Calculated properties

## VCo6Ge6 [P6/mmm, no. 191]
PET-OMat-S (machine-learned potential) results
wavenumber of the lowest-lying optical phonon at the Brillouin zone centre (negative if imaginary): -97.54 cm^-1

## Ti6Pb2O [P-3m1]
PET-MAD-S 1.6 (machine-learned potential) results
bulk modulus B: 110 GPa

## Mg4CdHgSn2Se8 [Pm, no. 6]
AK13 results
remark: doubtful
orientationally averaged effective hole mass (harmonic average): 1.285 m_0

## C14H8N2 [P21]
SCC-DFTB+LJ (tight binding) results
remark: doubtful: this method may have relaxed the cell to another structure than the given one
calculated lowest direct band-gap energy E_dir: 3.204 eV

## Bi2AlS4I [C2/m, no. 12], biaxial ε∥ = +2%, (001) plane
SCAN results
calculated lowest direct band-gap energy E_dir: 1.716 eV

## SrCa3Ir2Ag2N2 [Fmmm, no. 69]
SevenNet-0 (machine-learned potential) results
wavenumber of the lowest-lying optical phonon at the Brillouin zone centre (negative if imaginary): -38.40 cm^-1

## MnF3 [Pm-3m, no. 221], AFM stacking of FM (111) layers
GGA-PBEsol results
cell volume per atom: 14 A^3/atom
experiment: MnF3 (C2/c): volume 12.55 Å³/atom (diffraction)

## Pb2Zn2S3Te [R3m, no. 160], in the Pb2Cd2S3Te lattice
r²SCAN results
electron effective mass m*: 0.81 m_0

## CdHg2ZnTe4 [I-4, no. 82]
SG4 results
cell volume per atom: 33 A^3/atom

## SnSbSe [Pnna, no. 52], in the SnAsSe lattice
HSE results
calculated E_gap: 1.4 eV

## Sr2Pt4Si3 [I-4m2, no. 119], biaxial ε∥ = -2%, (100) plane
LDA results
DOS within ~0.2 eV of EF: 0.614 states/eV per atom

## PtN2 [Pa-3], +1% uniaxial strain along [001]
HSE06+BSE results
n(589 nm) with excitonic effects: 4.733

## B6PBi3Sb2 [P3m1, no. 156]
HSEsol results
calculated E_gap: 0.5 eV

## Li2HfZr3N6 [Cm, no. 8], external pressure of 6 GPa
LDA results
calculated E_gap: 1.7 eV

## NaLaNiCuAs2 [P-6m2], -0.8% biaxial strain in the (0001) plane
r²SCAN results
cell volume per atom: 20 A^3/atom

## YGa3 [Pm-3m, no. 221], in the YPt3 lattice
r²SCAN results
calculated E_gap: 0.0 eV

## Zr3AlN [Cmcm, no. 63]
LDA results
DOS within ~0.2 eV of EF: 0.639 states/eV per atom

## CoNi5 [P2/m], +0.5% biaxial strain in the (100) plane
SevenNet-l3i5 (machine-learned potential) results
cell volume per atom: 11 A^3/atom

## FePt2Pd [Pmmm, no. 47]
r²SCAN results
total magnetic moment per atom: 1.0 μB/atom

## TaNb3AsP3 [Cm, no. 8], biaxial ε∥ = -1.5%, (001) plane
r²SCAN results
cell volume per atom: 16 A^3/atom

## NbN [Fm-3m, no. 225], in the HfN lattice
MS-B86bl results
remark: doubtful
DOS within ~0.2 eV of EF: 0.479 states/eV per atom

## CsRbCa2P2 [P4mm, no. 99]
HSE results
electron effective mass m*: 0.27 m_0

## C2Cl4N3P [Cmcm], at 1 GPa
HSE06+D3 results
length of lattice vector a: 6.979 Å
unit-cell parameter b: 12.69 Å
lattice constant c: 8.494 Å
D_calc: 2.108 g cm⁻³
mean nearest-neighbour (NN) spacing: 1.550 Å
d_min(P–first shell): 1.607 Å

## Sc6AlN7 [I4/mmm, no. 139]
HSE results
calculated E_gap: 1.0 eV

## Li4RuO4 [I4/m, no. 87]
SevenNet-l3i5 (machine-learned potential) results
elastic tensor component C44: 25.46 GPa
Poisson's ratio (Hill): 0.320
polycrystalline longitudinal elastic wave velocity vl: 5.601 km/s
speed of sound (shear waves, polycrystal): 2.885 km/s
Debye temperature ΘD from the average sound velocity: 435.4 K

## Cr2TiTe2Se2 [Cm, no. 8], uniaxial strain ∥ [100]: -1.5%, transverse dimensions constant
SOGGA11 results
DOS within ~0.2 eV of EF: 0.617 states/eV per atom
spin polarization ratio near the Fermi energy: 41.27 %
maximum atom-resolved spin moment: 3.066 Bohr magnetons

## ordered Hf0.25Ti0.75Si [Pmmm, no. 47], -2% axial strain in the [100] direction
PET-MAD-S 1.6 (machine-learned potential) results
strain-induced change in total energy: 3.327 meV/atom
uniaxial stress (+ tensile, − compressive): -3.627 GPa

## C10H8Br2Cl2N2Pt [P-1, no. 2], external pressure of 4 GPa
r2SCAN+D3(BJ) results
length of lattice vector a: 3.548 Å
unit-cell parameter b: 8.073 Å
lattice constant c: 9.839 Å
D_calc: 3.542 g cm⁻³
mean nearest-neighbour (NN) spacing: 1.322 Å
d_min(C–first shell): 1.078 Å

## Lu3Ru2Zn4 [C2/m, no. 12]
GGA-PBEsol results
Debye temperature ΘD from the average sound velocity: 240.9 K

## InSc2CSn [P4/mmm]
PET-OMAD-S (machine-learned potential) results
formation energy: -0.4 eV/atom

## COS [R3m, no. 160], external pressure of 3 GPa
HSE06+D3 results
electron effective mass m*: 1.25 m_0

## Mg6GeO8 [Fm-3m, no. 225], biaxial ε∥ = -0.8%, (001) plane
GGA-PBEsol results
cell volume per atom: 10 A^3/atom